HSE06 hybrid DFT predicts that LiPd2Cu9 (P-3m1, no. 164) has a N(E) within ~0.4 eV of E_F of 0.218 states/eV per atom, a polycrystalline shear modulus in the Voigt-Reuss-Hill approximation of 40.02 GPa, a Hill-averaged Young's modulus of 107.8 GPa, a highest zone-center phonon frequency of the computed cell of 371.1 cm⁻¹, a PdCu3–LiCu3 mixing energy (Pm-3m endmembers as reference) of -14.06 meV/atom and a Poisson's ratio ν_H in the Hill approximation of 0.347.
r2SCAN+rVV10 gives K2Cd2OSe2 (C2/m, no. 12) ((010)-plane biaxial strain: -3%) a cell volume per atom of 23.6 Å3/atom.
PET-OMAD-S (machine-learned potential) predicts that YIn3Sc4Te4 (I4mm, no. 107) has a formation energy per atom of -0.55 eV per atom.
PET-MAD-S 1.6 (machine-learned potential) predicts that BaPtH2 (R-3m, no. 166) has a cell volume per atom of 18.4 Å3/atom.
r2SCAN meta-GGA predicts that MgCd4S5 (Imm2, no. 44) has a cell volume per atom of 24.8 Å3/atom.
r2SCAN meta-GGA predicts that In5As3S3 (Pmm2) has a cell volume per atom of 28.6 Å3/atom.
DFT (PBEsol) gives K2Mg2PBi (P4mm, no. 99) a bulk modulus B_0 of 26 GPa.
r2SCAN+SOC predicts that KIn3Br4 (Cmmm, no. 65) has a cell volume per atom of 36.4 Å3/atom.
r2SCAN+SOC gives SrCaNb2B8 (Immm) a N(E) within ~0.4 eV of E_F of 0.271 states/eV per atom.
DFT (PBEsol) predicts that RuPdGa2 (P4/mmm, no. 123) (remark: without LO-TO splitting) has a top zone-centre optical mode of 241 cm⁻¹.
SevenNet-0 (machine-learned potential) gives CaY2InO (P4/mmm, no. 123) a polycrystalline shear modulus in the Voigt-Reuss-Hill approximation of 33.28 GPa, a Hill-averaged Young's modulus of 86.26 GPa, a C11 of 132.8 GPa, a C12 of 60.49 GPa, a C13 of 38.94 GPa and a C33 of 103.3 GPa.
PBEsol+SOC gives Fe2Ni3Pd (P4/mmm, no. 123) a magnetization M of 1.22 μB/atom.
SevenNet-0 (machine-learned potential) gives hcp Pd (P63/mmc) a cell volume per atom of 15.5 Å3/atom. Measurements on Pd (Fm-3m) find a volume of 14.75 Å³/atom (diffraction).
HSE06 hybrid DFT predicts that BaLaPd2P2 (P-3m1) has a theoretical energy band gap of 0.00 eV.
DFT (PBEsol) gives Mg2CdZn3O6 (P3m1, no. 156) ((10-10)-plane biaxial strain: -1.6%) a lowest zone-centre optic mode frequency (negative when imaginary) of 64.30 cm⁻¹, an average high-frequency dielectric constant of 4.768 and a directionally averaged long-wavelength refractive index of 2.184.
DFT (PBEsol) predicts that HfTiGe2O8 (I-4, no. 82) has an average high-frequency dielectric constant of 5.684, a directionally averaged long-wavelength refractive index of 2.384 and a birefringence Δn (n_e − n_o) of -0.099.
SCAN predicts that YTiPt4Al2 (P-6m2, no. 187) has a N(E) within ~0.2 eV of E_F of 0.621 states/eV per atom.
DFT-LDA gives TiSe (P4/mmm, no. 123) a N(E) within ~0.4 eV of E_F of 0.864 states/eV per atom.
PBEsol+DMFT gives SrHfPd2Al (I-4m2, no. 119) a largest screened d-shell local moment in the paramagnetic phase of 0.000 Bohr magnetons, a largest unscreened (instantaneous) d-shell local moment of 0.720 Bohr magnetons and a QP mass enhancement of 1.007.
DFT (PBEsol) predicts that Ba4SSe3 (P4/mmm, no. 123) has a θ_D^el of 221.8 K.
DFT (PBEsol) gives Al2BiSbO8 (Cmmm, no. 65) a cell volume per atom of 10.8 Å3/atom.
DFT-LDA gives BaVZnF6 (P312) a magnetization M of 0.33 μB/atom.
r2SCAN meta-GGA predicts that Ta5V (Cmmm, no. 65) ((010)-plane biaxial strain: +2.25%) has a N(E) within ~0.2 eV of E_F of 1.415 states/eV per atom, an energy relative to the unstrained structure of 12.34 meV/atom and a half-trace of the in-plane stress tensor (compression negative) of 4.844 GPa.
r2SCAN meta-GGA predicts that Li2InGaSe4 (I-4, no. 82) (uniaxial strain ε = +3% along [001]) has a static dielectric constant κ of 8.3.